With r2SCAN, we obtain for FeIr3 in Pm-3m a largest sphere-integrated spin magnetic moment of 3.21 Bohr magnetons.

In the lab, CoNb4Se8 (P63/mmc) shows an ordered moment of 1.374 μB (2x2 ordered Co-intercalated 2H-NbSe2, for Co, 5.6 K, single crystal neutron diffraction). With r2SCAN, we obtain for CoNb4Se8 in P63/mmc a largest sphere-integrated spin magnetic moment of 2.09 Bohr magnetons, an average spin splitting within 1 eV below the valence band maximum of 0.019 eV, an average spin splitting in the lowest 1 eV of unoccupied states of 0.014 eV, a highest degree of spin polarisation of an electric current of 0.0 % and a min E(other magnetic orders) − min E(altermagnetic orders) of 14 meV per magnetic atom.

Calculations on Ti5Co4Rh in P4/mmm with r2SCAN yield a largest sphere-integrated spin magnetic moment of 1.49 Bohr magnetons.

With r2SCAN, we obtain for LaZrGa in P4/nmm a largest sphere-integrated spin magnetic moment of 0.17 Bohr magnetons.

Calculations on CuCrW2O8 in C2/c with r2SCAN+U yield a largest sphere-integrated spin magnetic moment of 2.42 Bohr magnetons.

With r2SCAN, we obtain for Co2Rh9Pt in P4/mmm a largest sphere-integrated spin magnetic moment of 2.27 Bohr magnetons.

Calculations on NbVPt2 in Cmmm with r2SCAN yield a largest sphere-integrated spin magnetic moment of 1.54 Bohr magnetons.

Calculations on Fe2Ga2S5 in P-3m1 with r2SCAN+rVV10 yield a largest sphere-integrated spin magnetic moment of 3.35 Bohr magnetons.

With r2SCAN, we obtain for Ti3ZnAl2 in Cmmm a largest sphere-integrated spin magnetic moment of 0.86 Bohr magnetons.

Calculations on Hf4Co2Zn5 in P2/m with r2SCAN yield a largest sphere-integrated spin magnetic moment of 0.65 Bohr magnetons.

With r2SCAN, we obtain for Y5Al in C2/m a largest sphere-integrated spin magnetic moment of 0.30 Bohr magnetons.

With r2SCAN+U, we obtain for Na2FeSnO4 in P2/m a largest sphere-integrated spin magnetic moment of 3.49 Bohr magnetons.

With r2SCAN, we obtain for Y8NiPd2 in C2/m a largest sphere-integrated spin magnetic moment of 0.54 Bohr magnetons.

Calculations on V2Si4O11 in P-1 with r2SCAN+U yield a largest sphere-integrated spin magnetic moment of 1.46 Bohr magnetons.

Calculations on AuNpCl6 in P-1 with r2SCAN+rVV10 yield a largest sphere-integrated spin magnetic moment of 2.15 Bohr magnetons.

With r2SCAN, we obtain for Ta4Mo3Fe in Pmmm a largest sphere-integrated spin magnetic moment of 1.63 Bohr magnetons.